Computed values

GGA-PBEsol predicts that Ga2SeTe2 (Cm) (remark: doubtful) has a relative permittivity ε_r (electronic contribution, averaged over directions) of 10.38 and a long-wavelength index of refraction (isotropic average) of 3.221.

r2SCAN+D3(BJ) gives monoclinic Na2Li2SnO4 (sodium lithium tin oxide) (C2/m, No. 12) (-1.5% uniaxial strain along [100]) a relative permittivity ε_r (electronic contribution, averaged over directions) of 2.965 and a long-wavelength index of refraction (isotropic average) of 1.722.

r2SCAN+D3(BJ) predicts that monoclinic K2NaH2F (Cm, No. 8) (+1.2% biaxial strain in the (001) plane) has a relative permittivity ε_r (electronic contribution, averaged over directions) of 2.415 and a long-wavelength index of refraction (isotropic average) of 1.554.

GGA-PBEsol gives cubic Sr2AuP (strontium gold phosphide) (Fm-3m, No. 225) (remark: doubtful) a relative permittivity ε_r (electronic contribution, averaged over directions) of 23.37, a direction-averaged lattice contribution to the thermal conductivity at 300 K of 1.423 W/mK, a mean phonon thermal conductivity κ_ph at 300 K, excluding phonon-isotope scattering of 1.425 W/mK and a long-wavelength index of refraction (isotropic average) of 4.834.

GGA-PBEsol gives Zn2Hf2S5O (P1) a relative permittivity ε_r (electronic contribution, averaged over directions) of 8.492 and a long-wavelength index of refraction (isotropic average) of 2.914.

GGA-PBEsol gives zinc blende boron monophosphide a relative permittivity ε_r (electronic contribution, averaged over directions) of 9.336, a direction-averaged lattice contribution to the thermal conductivity at 300 K of 498.7 W/mK, a mean phonon thermal conductivity κ_ph at 300 K, excluding phonon-isotope scattering of 557.9 W/mK, a long-wavelength index of refraction (isotropic average) of 3.055 and a birefringence (n_e − n_o) of 0.000. Measurements on BP (F-43m) find an electronic permittivity of 8.2 (zinc-blende), a thermal conductivity of 4.6 W/(cm K) (zincblende) and a refractive index of 2.98 (single crystal, Brewster angle at 778 nm).

AK13 gives tetragonal Cs2KRbCa4Sb4 (I4mm, No. 107) a relative permittivity ε_r (electronic contribution, averaged over directions) of 4.789 and a long-wavelength index of refraction (isotropic average) of 2.188.

GGA-PBEsol gives monoclinic K2GeBr4 (C2/m, No. 12) a relative permittivity ε_r (electronic contribution, averaged over directions) of 4.093 and a long-wavelength index of refraction (isotropic average) of 2.023.